First-principles data

When Hf2Ta6SiGe3 (C2) is calculated with r²SCAN, the unit-cell edge length a is 8.936 Å, the unit cell dimension b is 8.838 Å, the c-axis lattice parameter is 5.187 Å, the ρ is 13.69 g/cm^3, the average nearest-neighbor distance is 2.641 Å and the lattice angle β of the conventional cell is 90.04 degrees.

When PtGe3Ni2Si3 (Amm2) is calculated with r²SCAN, the unit-cell edge length a is 3.843 Å, the unit cell dimension b is 10.64 Å, the c-axis lattice parameter is 6.588 Å, the ρ is 7.574 g/cm^3, the average nearest-neighbor distance is 2.421 Å and the shortest Ni nearest-neighbour distance is 2.398 Å.

When Al5N3PAs (R3m) (under 10 GPa pressure) is calculated with r²SCAN (remark: doubtful: the cell's symmetry or starting geometry may have kept it from a lower structure), the unit-cell edge length a is 3.059 Å, the c-axis lattice parameter is 47.44 Å, the ρ is 3.666 g/cm^3, the average nearest-neighbor distance is 2.015 Å, the shortest P nearest-neighbour distance is 2.238 Å and the distance from P to its farthest first-shell neighbor is 2.448 Å.

We ran r²SCAN on V2Pt3 (Immm) (under 1.5 GPa pressure) and found that its unit-cell edge length a is 2.705 Å, its unit cell dimension b is 3.819 Å, its c-axis lattice parameter is 13.79 Å, its ρ is 16.01 g/cm^3, its average nearest-neighbor distance is 2.659 Å and its shortest Pt nearest-neighbour distance is 2.652 Å.

When CaSnCd2O4 (Pmm2) is calculated with GGA-PBEsol, the unit-cell edge length a is 3.884 Å, the unit cell dimension b is 7.369 Å, the c-axis lattice parameter is 4.912 Å, the ρ is 5.286 g/cm^3 and the average nearest-neighbor distance is 2.176 Å.

We ran r²SCAN on Cs2HgF6 (Fm-3m) and found that its unit-cell edge length a is 9.075 Å, its ρ is 5.157 g/cm^3 and its average nearest-neighbor distance is 2.345 Å.

When SrBi2O6 (P-31m) is calculated with r²SCAN, the unit-cell edge length a is 5.586 Å, the c-axis lattice parameter is 5.367 Å, the ρ is 6.888 g/cm^3 and the average nearest-neighbor distance is 2.168 Å. Experimentally, it has a = 5.541, c = 5.34 Å (diffraction).

When manganese perrhenate (P-3m1) ((0001) in-plane biaxial strain of +1.5%) is calculated with r²SCAN+rVV10 (remark: not the ground state), the unit-cell edge length a is 5.911 Å, the average nearest-neighbor distance is 1.760 Å, the shortest Mn nearest-neighbour distance is 2.110 Å and the distance from Mn to its farthest first-shell neighbor is 2.110 Å. When unstrained MnRe2O8 (trigonal, P-3m1) is measured, a = 5.869, c = 6.076 Å.

When CaAuBi (P63/mmc) is calculated with r²SCAN, the unit-cell edge length a is 4.788 Å, the c-axis lattice parameter is 8.264 Å, the ρ is 9.029 g/cm^3, the average nearest-neighbor distance is 2.993 Å, the shortest Ca nearest-neighbour distance is 3.451 Å and the distance from Ca to its farthest first-shell neighbor is 3.451 Å.

When Co2IrNi3Ga2 (P-4m2) ((001) in-plane biaxial strain of +0.75%) is calculated with r²SCAN, the unit-cell edge length a is 3.710 Å, the c-axis lattice parameter is 6.888 Å, the ρ is 10.96 g/cm^3, the average nearest-neighbor distance is 2.508 Å, the shortest Co nearest-neighbour distance is 2.508 Å and the distance from Co to its farthest first-shell neighbor is 2.624 Å.

We ran r²SCAN+rVV10 on ZrMo2SnSe8 (P2/m) (under 4 GPa pressure) and found that its unit-cell edge length a is 6.169 Å, its unit cell dimension b is 3.545 Å, its c-axis lattice parameter is 11.75 Å, its ρ is 6.681 g/cm^3 and its average nearest-neighbor distance is 2.602 Å.

When NaLiWO4 (I-4) is calculated with GGA-PBEsol, the unit-cell edge length a is 5.249 Å, the c-axis lattice parameter is 8.271 Å, the ρ is 4.047 g/cm^3 and the average nearest-neighbor distance is 1.898 Å.

When Ba4Au2O (P21/m) is calculated with r²SCAN, the unit-cell edge length a is 7.658 Å, the unit cell dimension b is 7.915 Å, the c-axis lattice parameter is 9.039 Å, the ρ is 6.072 g/cm^3, the average nearest-neighbor distance is 2.730 Å and the lattice angle β of the conventional cell is 106.8 degrees.

We ran HSE06+D3 on SiP2O6F2 (P-3) ((0001) in-plane biaxial strain of -0.75%) and found that its unit-cell edge length a is 4.714 Å, its c-axis lattice parameter is 6.616 Å, its ρ is 2.922 g/cm^3, its average nearest-neighbor distance is 1.530 Å, its shortest Si nearest-neighbour distance is 1.757 Å and its distance from Si to its farthest first-shell neighbor is 1.757 Å.

When TiS2 (R-3m) (at 4 GPa) is calculated with r²SCAN+D3(BJ), the unit-cell edge length a is 3.348 Å, the c-axis lattice parameter is 17.65 Å, the ρ is 3.257 g/cm^3, the average nearest-neighbor distance is 2.392 Å, the shortest Ti nearest-neighbour distance is 2.392 Å and the distance from Ti to its farthest first-shell neighbor is 2.392 Å. Experiment gives TiS2 (P-3m1) at ambient pressure a density of 3.28 g/cm³.

When In2ZrCl6 (P-31m) (at 4.5 GPa) is calculated with r²SCAN+rVV10, the unit-cell edge length a is 7.180 Å, the c-axis lattice parameter is 5.200 Å, the ρ is 3.817 g/cm^3, the average nearest-neighbor distance is 2.566 Å, the shortest Zr nearest-neighbour distance is 2.463 Å and the distance from Zr to its farthest first-shell neighbor is 2.463 Å.

We ran HSE on Ba2Sr4N3H3 (C2/m) ((010) in-plane biaxial strain of +1%) and found that its unit-cell edge length a is 6.612 Å, its unit cell dimension b is 11.33 Å, its c-axis lattice parameter is 6.738 Å, its ρ is 4.409 g/cm^3, its average nearest-neighbor distance is 2.636 Å and its shortest N nearest-neighbour distance is 2.550 Å.

We ran r²SCAN on Ti4CoCu8Al3 (P4/mmm) (under 8 GPa pressure) and found that its unit-cell edge length a is 2.838 Å, its c-axis lattice parameter is 25.25 Å, its ρ is 6.856 g/cm^3, its average nearest-neighbor distance is 2.509 Å, its shortest Co nearest-neighbour distance is 2.408 Å and its distance from Co to its farthest first-shell neighbor is 2.408 Å.

We ran r²SCAN on Pt2Pd8MgInGe2 (I4/mmm) and found that its unit-cell edge length a is 5.657 Å, its c-axis lattice parameter is 14.00 Å, its ρ is 11.31 g/cm^3, its average nearest-neighbor distance is 2.588 Å, its shortest In nearest-neighbour distance is 2.829 Å and its distance from In to its farthest first-shell neighbor is 2.842 Å.

We ran r²SCAN on Mg2Cu4SiGeS6Se2 (Cm) (under 10 GPa pressure) and found that its unit-cell edge length a is 9.991 Å, its unit cell dimension b is 7.542 Å, its c-axis lattice parameter is 7.519 Å, its ρ is 4.419 g/cm^3, its average nearest-neighbor distance is 2.203 Å and its shortest Mg nearest-neighbour distance is 2.364 Å.

When BaCrF6 (R-3m) (no spin) is calculated with r²SCAN, the unit-cell edge length a is 7.343 Å, the c-axis lattice parameter is 7.082 Å, the ρ is 4.569 g/cm^3 and the average nearest-neighbor distance is 1.947 Å. When BaCrF6 (R-3m) is measured, a = 7.328, c = 7.137 Å.

When C18H10Cl2N2O4 (P21/c) (under 3 GPa pressure) is calculated with r²SCAN+D3(BJ), the unit-cell edge length a is 12.01 Å, the unit cell dimension b is 3.391 Å, the c-axis lattice parameter is 17.30 Å, the ρ is 2.029 g/cm^3, the average nearest-neighbor distance is 1.198 Å and the shortest N nearest-neighbour distance is 1.084 Å.

We ran r²SCAN on Ca2Rh3Pt (R-3m) (at 7.5 GPa) and found that its unit-cell edge length a is 5.228 Å, its c-axis lattice parameter is 12.97 Å, its ρ is 9.478 g/cm^3, its average nearest-neighbor distance is 2.769 Å, its shortest Pt nearest-neighbour distance is 2.636 Å and its distance from Pt to its farthest first-shell neighbor is 2.636 Å.

We ran GGA-PBEsol on CdZnS2 (P3m1) ((0001) in-plane biaxial strain of -1%) and found that its unit-cell edge length a is 3.898 Å, its c-axis lattice parameter is 19.75 Å, its ρ is 4.638 g/cm^3, its average nearest-neighbor distance is 2.378 Å, its shortest S nearest-neighbour distance is 2.311 Å and its distance from S to its farthest first-shell neighbor is 2.508 Å.